Measurements on ZnS (zincblende, F-43m) find a band gap of 3.54 eV (300 K, direct). When 10H-zinc sulphide [P63mc] is calculated with GGA-PBEsol, the calculated Eg (direct) is 2.099 eV.
When titanium monotelluride (TiTe) [P-6m2] (using the ZrTe cell parameters) is calculated with HSE, the calculated Eg is 0.0 eV.
When B6P5As [Cm] (under +1.12% shear between [001] and [010]) is calculated with HSE, the calculated Eg is 1.8 eV.
We ran PET-OMat-S (machine-learned potential) on Ti2Au2AlTl [P-4m2] and found that its bulk modulus is 103 GPa.
When Hf2TiSe6 [C2/m] (+0.5% uniaxial deformation along [010]) is calculated with r2SCAN+D3(BJ), the strain energy per atom is 0.187 meV/atom and the uniaxial stress σ (positive in tension) is 0.597 GPa.
Experiment gives unstrained TiO2 (anatase, I41/amd) an electron mass of 1 m_e (single crystal). When brookite (titania) (+0.75% uniaxial deformation along [100]) is calculated with GGA-PBEsol, the electron band mass is 1.38 mₑ.
As measured, unstrained CH4N2S (Pnma) has a volume of 11.27 Å³/atom (diffraction). We ran PET-MAD-S 1.6+D3(BJ) (machine-learned potential) on thiourea (CH4N2S) [Pnma] (+2.4% uniaxial deformation along [001]) and found that its mean atomic volume is 11 Å³/atom.
When Zn6MnO8 [Fm-3m] is calculated with MACE-MPA-0 (machine-learned potential), the softest optical mode frequency at q = 0 (negative if unstable) is 73.38 1/cm.
When SrLaNaSTe2 [Cmcm] (using the SrLaAgSTe2 cell parameters) is calculated with r²SCAN, the calculated Eg (direct) is 1.843 eV.
When U3RuRh2Sn3 [P-6] (+1.5% biaxial strain in the (0001) plane) is calculated with optB88-vdW, the density of states within about 0.2 eV of the Fermi energy is 1.619 states/eV per atom, the spin polarisation near the Fermi level is 85.21 % and the largest atomic spin magnetic moment is 1.882 μ_B.
When TaMoPt4 [Pmmm] (using the VMoPt4 cell parameters) is calculated with GGA-PBEsol, the density of states within about 0.2 eV of the Fermi energy is 0.545 states/eV per atom.
When MnFe6 [C2/m] (+3% uniaxial deformation along [010]) is calculated with GGA-PBEsol (remark: not the ground state; doubtful), the mean atomic volume is 10 Å³/atom.
When Pd4HgO8 [R-3m] is calculated with GGA-PBEsol, the mean atomic volume is 15 Å³/atom.
When TiIrCoPt [F-43m] is calculated with r²SCAN, the density ρ is 14.22 g cm⁻³, the mean NN distance is 2.656 Å, the a-axis length is 6.134 Å and the Pt-site bond length averaged over the 8 nearest neighbours is 2.656 Å.
Measurements on ZrO2 (baddeleyite, P21/c) find a formation enthalpy of -1100.6 kJ/mol. We ran r²SCAN on zirconium dioxide (ZrO2) [P42/nmc] (remark: doubtful: it includes the strain energy of another functional's geometry) and found that its ΔHf is -3.7 eV atom⁻¹.
When HfTi3Si2Ge2 [Pm] is calculated with LDA (remark: doubtful: it includes the strain energy of another functional's geometry), the ΔHf is -0.8 eV atom⁻¹.
We ran HISS on Ti2Nb3Ru5 [P4/mmm] and found that its density of states within about 0.2 eV of the Fermi energy is 0.453 states/eV per atom.
When Co2Ag3Cu3 [Amm2] is calculated with HSE (remark: doubtful: it includes the strain energy of another functional's geometry), the ΔHf is 0.2 eV atom⁻¹.
When Al2TeS4 [C2/m] is calculated with MN12-SX, the calculated Eg is 2.6 eV.
When Cs2LiAgBr2Cl2 [Pmm2] is calculated with PET-OMat-S (machine-learned potential), the ΔHf is -1.6 eV atom⁻¹.
We ran HSE on magnesium telluride (MgTe) [P42/mnm] ([100] axis strained by +1%, remaining dimensions unchanged) and found that its mean NN distance is 2.788 Å, its shortest Mg–neighbor distance in the first coordination shell is 2.788 Å and its maximum first-shell bond length around magnesium is 2.824 Å.
We ran DSH on IrTeBr [C2/m] and found that its calculated Eg (direct) is 1.606 eV.
Experimentally, Sb2O3 (orthorhombic, Pccn) has an optical gap of 3.3 eV. When antimony(III) oxide (Sb2O3) [P21/c] is calculated with r2SCAN+rVV10, the calculated Eg (direct) is 2.722 eV.
When MnFeRhGe [F-43m] (biaxial ε∥ = -0.8%, (111) plane) is calculated with LDA, the density of states within about 0.2 eV of the Fermi energy is 0.640 states/eV per atom, the mean Fermi velocity ⟨vF⟩ is 1.758 10⁵ m/s, the spin polarisation near the Fermi level is 91.80 %, the largest atomic spin magnetic moment is 2.830 μ_B, the magnetocrystalline anisotropy energy (MAE, easy axis positive) is -0.011 meV/atom and the Ku is -0.145 MJ/m³.